Computed values

| Crystal | Space group | Case | Theory | Remark | Result | lab value |
|---|---|---|---|---|---|---|
| cubic PbCsBr₃ | - | (111) in-plane biaxial strain of -2% | DFT-HSE06 | - | computed energy band gap 2.24 eV | - |
| CdCaC₂O₆ | R3̄, #148 | - | DFT-PBEsol | - | lattice parameter a 4.973 Å; c lattice constant 16.50 Å; mass density 3.843 g/cc; mean nearest-neighbour distance 1.497 Å | - |
| Ga₃YO₆ | R3, #146 | (0001) in-plane biaxial strain of -3% | DFT-PBEsol | - | computed energy band gap 2.81 eV | - |
| ordered MgS₀.₂Te₀.₈ | R3m, #160 | - | MACE-MPA-0 (machine-learned potential) | - | G_Hill 13.56 GPa; Young's modulus (Voigt–Reuss–Hill average) 36.66 GPa; elastic stiffness constant C11 63.71 GPa; elastic stiffness constant C12 32.96 GPa; elastic stiffness constant C13 26.80 GPa; elastic stiffness constant C33 70.29 GPa | - |
| tetragonal TiBaO₃ | P4mm, #99 | uniaxially strained by -1.2% along [110] | rigid-ion Morse (force field) | doubtful | total energy per atom referenced to zero strain 1.375 meV/atom; σ (uniaxial, tension positive) -2.889 GPa | - |
| CaLaTi2O6 | Fm-3m | on the lattice of CaLaRu2O6 | DFT-PBE | - | electronic density of states near the Fermi level (within about 0.2 eV) 0.277 states/eV per atom | - |
| Sb2Te3 | C2/c | - | r2SCAN+D3(BJ) | - | mass density 6.649 g/cc; mean nearest-neighbour distance 2.930 Å; lattice parameter a 10.06 Å; b 8.465 Å; c lattice constant 7.585 Å; cell angle beta (conventional cell) 104.3 deg | Sb2Te3 (R-3m): density 6.4918 g/cm³ (powder, X-ray density, XRD Rietveld refinement) |
| VNb₃Ta₂N₆ | P3m1, #156 | ordering with P3m1 symmetry, 5% of pairs unlike | DFT-r2SCAN | - | V/N 10.5 Å³/atom | - |
| Ti4Si3Ge | Pmmm | +2% biaxial strain in the (010) plane, other dimensions held | DFT-PBEsol | - | electronic density of states near the Fermi level (within about 0.4 eV) 0.622 states/eV per atom; average in-plane stress (tensile positive) 6.459 GPa | - |
| WMoO₅ | I4mm, #107 | - | DFT-PBEsol | - | V/N 17.6 Å³/atom | - |
| MnV₃Zr₂ | R3̄m, #166 | - | WC | - | V/N 15.5 Å³/atom | - |
| PdNi₃Ge₄ | Pm, #6 | +1.5% shear deformation between [001] and [010] | SevenNet-0 (machine-learned potential) | - | total energy per atom referenced to zero strain 0.310 meV/atom; shearing stress (τ) 0.458 GPa | - |
| BAl₅As₆ | Pmm2, #25 | - | GFN1-xTB (tight binding) | without LO-TO splitting | highest phonon wavenumber at q = 0 (without LO–TO splitting) 556 cm⁻¹ | - |
| B1 HfN | - | - | r2SCAN+rVV10 | - | V/N 11.4 Å³/atom | volume 11.53 Å³/atom (diffraction) |
| BiFeSrBaO₆ | F4̄3m, #216 | uniaxially strained by +1% along [110] | DFT-PBEsol | not the ground state; doubtful | electronic density of states near the Fermi level (within about 0.2 eV) 0.089 states/eV per atom; spin polarisation in the vicinity of the Fermi level -74.16 % | - |
| ordered In₀.₅Al₀.₅As₀.₅Sb₀.₅ | Pmm2, #25 | - | DFT-PBEsol | - | mass density 4.931 g/cc; mean nearest-neighbour distance 2.584 Å; lattice parameter a 4.299 Å; b 4.343 Å; c lattice constant 6.107 Å; avg. NN distance at the In site (4 neighbors) 2.714 Å | - |